Computed values

monoclinic BaSr2Mn2Si4O14 (C2) by HSE → calculated largest spacing between adjacent energy levels near the Fermi level 3.638 eV, calculated gap between the highest occupied and lowest unoccupied levels 3.638 eV, highest spin moment of any atom 3.484 Bohr magnetons
open-framework Si (Si24) by TPSSh → calculated largest spacing between adjacent energy levels near the Fermi level 0.986 eV, calculated gap between the highest occupied and lowest unoccupied levels 0.986 eV [measured: band gap 1.3 eV (open-framework Si24, quasidirect)]
monoclinic Cd3Hg2Se2Te3 (Cm), V_Se× defect (next to 1 Cd and 3 Hg), simulation box of 30 atoms by MS-B86bl → calculated largest spacing between adjacent energy levels near the Fermi level 0.769 eV, calculated gap between the highest occupied and lowest unoccupied levels 0.769 eV
orthorhombic SrSnO3 (Pnma), Sc_Sr defect, substituted fraction x = 1/8 by r²SCAN → calculated largest spacing between adjacent energy levels near the Fermi level 2.520 eV, calculated gap between the highest occupied and lowest unoccupied levels 0.000 eV [measured: undoped SrSnO3 (Pnma): band gap 4.0 eV (approximate value)]
tetragonal K2PtI6 (P4/mnc), Br_I defect (5-fold site), substituted fraction x = 1/24 by HSE → calculated largest spacing between adjacent energy levels near the Fermi level 1.511 eV, calculated gap between the highest occupied and lowest unoccupied levels 1.511 eV [measured: undoped K2PtI6 (P4/mnc): band gap 1.36 eV (powder)]
Ga4AlP3As2 (R3m) by r²SCAN → calculated largest spacing between adjacent energy levels near the Fermi level 1.657 eV, calculated gap between the highest occupied and lowest unoccupied levels 1.657 eV
monoclinic CuCdAlS3 (Cm), V_S× defect (next to 2 Al, 1 Cd and 1 Cu), simulation box of 36 atoms by DD-r²SCANH → calculated largest spacing between adjacent energy levels near the Fermi level 1.720 eV, calculated gap between the highest occupied and lowest unoccupied levels 1.720 eV
CdCN2 (R-3m), Ge substituting for C, 1 in 16 by PBEsol+D3(BJ) → calculated largest spacing between adjacent energy levels near the Fermi level 1.630 eV, calculated gap between the highest occupied and lowest unoccupied levels 1.630 eV
monoclinic AgInSe2O8 (C2/m) by RS-DDH → calculated largest spacing between adjacent energy levels near the Fermi level 4.498 eV, calculated gap between the highest occupied and lowest unoccupied levels 4.498 eV
Ga6PAs3Sb2 (C222), neutral As-on-Ga antisite (next to 2 As and 2 Sb), 24-atom cell by HSE → calculated largest spacing between adjacent energy levels near the Fermi level 0.363 eV, calculated gap between the highest occupied and lowest unoccupied levels 0.363 eV
triclinic SeS2 (P1), Bi_Se defect (site 1 of 2), substituted fraction x = 1/12 by rVV10 → calculated largest spacing between adjacent energy levels near the Fermi level 0.388 eV, calculated gap between the highest occupied and lowest unoccupied levels 0.388 eV
monoclinic K3NaCu2As2 (Pm) by r²SCAN → calculated largest spacing between adjacent energy levels near the Fermi level 1.155 eV, calculated gap between the highest occupied and lowest unoccupied levels 1.155 eV